Simulation summary

compound, space group, case, functional, remark, bulk modulus B [GPa], experimental value
FeBiSr₂O₆, Fm3̄m, -, MACE-MPA-0 (machine-learned potential), not the ground state, 146, -
HfZrSiTa, Pm, -, PET-MAD-S 1.6 (machine-learned potential), -, 131, -
LuYO3, P3m1, -, GGA-PBE, -, 146, -
AlSc₂N₃, C2/c, -, PET-OMat-S (machine-learned potential), -, 209, -
BSbO₄, I4₁/amd, -, GGA-PBEsol, -, 229, -
V₂GdGe₂, I4/mmm, -, PET-OMat-S (machine-learned potential), -, 112, -
AlYN₂, P6̄m2, -, SevenNet-l3i5+D3(BJ) (machine-learned potential), -, 151, -
AuSc₃N, Pm3̄m, -, LDA, -, 140, -
GeSi₂N₄, P2₁/m, -, GGA-PBEsol, -, 223, -
Tl, Im3̄m, -, r2SCAN+rVV10, -, 36, "Tl (hcp, P63/mmc): bulk modulus = 35.9 GPa"
hcp Li, -, -, MEAM (force field), -, 14, "Li (Im-3m): bulk modulus = 11.8 GPa (298 K, isothermal)"
AlGa₂As₃, I4̄m2, in the In₂AlAs₃ lattice, GGA-PBE, -, 29, -
B2 FeRh, Pm-3m, -, GGA-PBEsol, -, 228, -
GeSi₇C₈, P3m1, -, GGA-PBEsol, -, 218, -
Cd₄PTe₂Br, Pmm2, -, GGA-PBE, -, 26, -
Zr₂VHfS₈, C2/m, -, MACE-MPA-0 (machine-learned potential), -, 40, -
rock-salt AgBr, Fm-3m, started as P21/m, r2SCAN+D3(BJ)+SOC, -, 49, "bulk modulus = 40.6 GPa (rock salt, 298 K, adiabatic, ultrasonic pulse)"
Cu₆PtIr, P6̄m2, -, PET-OMat-S (machine-learned potential), -, 175, -
rock salt SnAs, Fm3̄m, -, LDA, -, 74, -
Co₃MoLi₄P₄, Amm2, -, MACE-MPA-0 (machine-learned potential), -, 65, -
Pd, Fm-3m, -, TPSS, -, 193, "bulk modulus = 180.8 GPa (298 K, isothermal)"
H₂CdO₂, P3̄m1, -, SevenNet-0+D3(BJ) (machine-learned potential), -, 48, "bulk modulus = 37.6 GPa (powder, 300 K, X-ray diffraction in a diamond anvil cell)"
GaInPAs, Pmm2, -, LDA, -, 72, -
AlGa₂InSb₄, P1, "P1 ordering, 67% unlike pairs", MACE-MPA-0 (machine-learned potential), -, 47, -
AlScBi₂O₆, P4/mmm, -, MACE-MPA-0 (machine-learned potential), -, 161, -
Pb6SeTe5, C2/m, -, GFN1-xTB (tight binding), -, 95, -
Ge₅Si, P3̄m1, -, r²SCAN, -, 76, -
BiNa₃, Fm3̄m, -, PET-OMat-S (machine-learned potential), -, 19, -
Cd2AsCl, P3m1, -, PBE+D3(BJ), -, 31, -
ScIn₃O₆, R32, -, MACE-MPA-0 (machine-learned potential), -, 157, -
L10 CoPt, P4/mmm, -, EAM (force field), -, 236, -
HMnSe₂, Cmcm, -, PET-OMat-S (machine-learned potential), -, 40, -